Calculated properties

With r2SCAN, we obtain for a SrRu₂Ga₂C(103) slab [#123] a work function of 3.4 eV.

Calculations on the (131) surface of Sc3SiSe2 [C2/c] with r2SCAN yield a work function of 3.5 eV.

Calculations on Bi₃SiO₇ [#173] with r2SCAN (remark: with most of the surface rearranged) yield an elongation of the equilibrium shape of 1.48, a flatness of the equilibrium shape of 1, a share of the equilibrium shape on its main form of face of 56 %, a mean surface energy of the equilibrium shape of 0.361 J/m², a formation energy of a 5 nm particle of -1.607 eV per atom and a sphericity of the equilibrium shape of 0.92.

Calculations on the (100) surface of rock-salt TiN [Fm-3m] (slab: large) with RPBE yield an adsorption energy of H by RPBE of 0.40 eV.

With r2SCAN, we obtain for SnGe₇ [#215] a density of 5.35 g/cm³, an energy above competing phases of 35 meV/atom, a cohesive energy of 3.77 eV/atom and a states at Fermi level of 0.01 per eV per atom.

With evGW0 from r2SCAN, we obtain for chalcopyrite BeGeAs₂ a least direct gap by evGW0 of 1.95 eV.

Calculations on HfTi₃N₄ [#221] with r2SCAN-L yield a density of 7.71 g/cm³ and a states at Fermi level of 0.44 per eV per atom.

With r2SCAN+rVV10, we obtain for Ag₃BiSe₃ [#162] a formation energy of -0.2 eV per atom.

With PBEsol, we obtain for Ti3PdZn2 [P4mm] a shear modulus of 55 GPa and a Young's modulus of 146 GPa.

With PBEsol, we obtain for a VCr(211) slab [#221] (no spin) a surface energy of 3.5 J/m².

When PbTe (Fm-3m) is measured, the ionisation energy is 5 eV (sum of gap and electron affinity). With r2SCAN, we obtain for the (100) surface of rock-salt PbTe [Fm-3m] an ionization potential of 4.8 eV.

Calculations on K₂SrZn₂O₄ [#52] with r2SCAN yield a volume of 16 Å³ per atom.

With r2SCAN+U, at the ground state's structure, we obtain for Sr₂BN₂I [#11] an estimated depth of Ce³⁺'s 5d level below the conduction band of 0.63 eV.

Calculations on TbHf₂Co₉ [#166] with r2SCAN (remark: 4f moments left out) yield a largest atomic moment of 1.78 μB, a magnetisation of 0.83 T, a size of the spin polarisation at Fermi level of 57 % and a lead of parallel spins over the best other order of 57 meV per magnetic atom.

Calculations on CaV2O6 [C2/m] with HSE06 with spin-orbit coupling where it matters, over all directions yield a mean electron effective mass of 6.15 electron masses.

Calculations on a RuAsTe(100) slab [#14] with r2SCAN yield an ionization potential of 5.2 eV.

Calculations on a Hg-for-Al substitution (HgAl) in GaAl₇N₈ [#8] with the study of a defect (r2SCAN, along one configuration coordinate) yield a width of the defect's emission band at half its height, at 300 K of 0.47 eV and a defect's Huang-Rhys factor of 6.4.

With r2SCAN+rVV10, we obtain for Ca2GdRuO6 [C2/m] a largest atomic moment of 6.81 μB, a magnetisation of 0.00 T and a lead of parallel spins over the best other order of -33 meV per magnetic atom.

With r2SCAN+rVV10, we obtain for a GdAg₃Br₆(101̄) slab [#5] an adsorption energy of CO by the try's functional of -0.664 eV and a length of the adsorbed CO's bond of 1.126 Å.

With r2SCAN, we obtain for CaB₂C₂ [#140] a formation energy of -0.4 eV per atom.

Calculations on Zn₁₆Ti₇SnO₃₂ [#5] with r2SCANh yield a calculated band gap with spin-orbit coupling of 3.82 eV, a density of 5.52 g/cm³ and an energy above competing phases of 12 meV/atom.

Calculations on a Li₂SrI₄(401̄) slab [#12] with r2SCAN+rVV10 yield a surface energy of 0.2 J/m².

Calculations on a Ta₅W(201̄) slab [#12] with r2SCAN yield a surface energy of 2.8 J/m².

With r2SCAN, we obtain for Ca₁₂(SO)(O₂)₅F₁₂ [#1] a formation energy of -3.1 eV per atom.

Calculations on Ta3Fe8Ga [P3m1] with r2SCAN yield a bulk modulus of 183 GPa.

With an estimate of Ce³⁺'s light (PBEsol ΔSCF and a learned potential's force constants), we obtain for orthorhombic LaYO₃ [#62] an estimated Stokes shift of Ce³⁺ of 0.37 eV and an estimated width of each of Ce³⁺'s two emission bands at 300 K of 241 meV.

Calculations on a MgTi₃Co₄(112̄0) slab [#166] with r2SCAN (remark: on (11−20), N next to Co and Ti, H to Co) yield a barrier to splitting adsorbed NH3 in r2SCAN of 0.72 eV and a transition-state energy for splitting NH3 in r2SCAN of -0.352 eV.

Calculations on interstitial C (Cᵢ) in K2NiF4-type Ba₂ZrO₄ with r2SCAN (remark: with one O atom pushed out of its site) yield a binding energy of one added C atom of -4.13 eV and a volume that one added C atom takes up of 13.6 Å³.

With r2SCAN+rVV10, without spin-orbit coupling, over all directions, we obtain for Ba₂CdS₃ [#62] a mean electron effective mass of 0.53 electron masses.

With r2SCAN, we obtain for FeGaGe [I4mm] a formation energy of 0.1 eV per atom.

With r2SCAN+rVV10, we obtain for RuMo₂Te₄ [#1] a volume of 25 Å³ per atom.

Experiment gives Ni2SiO4 (Fd-3m) a shear modulus of 106 GPa (spinel, single crystal, 298 K). With r2SCAN+U, we obtain for Ni₂SiO₄ [#227] a shear modulus of 110 GPa and a Young's modulus of 283 GPa.